Crystal  Space group  Functional  Modulus of rigidity [GPa]  Young's modulus (Y) [GPa]  observed
Ta2ReC2  #139  DFT-PBEsol  200  499  -
Ta12S7  #13  DFT-r2SCAN  71  179  -
HfMo2O6  #14  r2SCAN+U  97  256  -
Y2Sc2C3  #199  r2SCAN+rVV10  31  81  -
InGaTeSe  P63mc  r2SCAN+rVV10  17  41  -
brannerite-type MnV2O6  C2/m  r2SCAN+U  46  117  -
Cu3Sn  P63/mmc  DFT-r2SCAN  44  118  Cu3Sn (Pmmn): shear modulus 46.7 GPa (ultrasonic pulse-echo); Cu3Sn (ε): Young's modulus 133 GPa
L12 TiCo3  -  DFT-PBEsol  114  294  -
CsLuScThTe2  P4mm  DFT-r2SCAN  27  65  -
NaYS2  #166  r2SCAN+rVV10  35  86  -
VCr2B4  #71  DFT-r2SCAN  222  501  -
La3Bi5O12  #2  r2SCAN+U  28  72  -
Y10AlGe5  #38  DFT-r2SCAN  53  127  -
Sr2ZnHfO5  #46  DFT-r2SCAN  58  150  -
W8OsSi18  I4/mmm  DFT-r2SCAN  186  441  -
B20 RhSn  -  DFT-r2SCAN  63  166  -
Sr2Ir3Ge3  P63/mcm  r2SCAN+rVV10  35  93  -
La2YO3  #164  r2SCAN+rVV10  74  189  -
TiV2ZnC2  #166  DFT-r2SCAN  126  307  -
Na2(NO2)(NO3)  #5  DFT-r2SCAN  12  32  -
Ge4TeSe3  #160  r2SCAN+rVV10  24  58  -
LiMgOF  #123  DFT-r2SCAN  78  187  -
Ta6Au5C4  #156  DFT-r2SCAN  95  249  -
Zr4CN3  P63/mmc  DFT-r2SCAN  172  420  -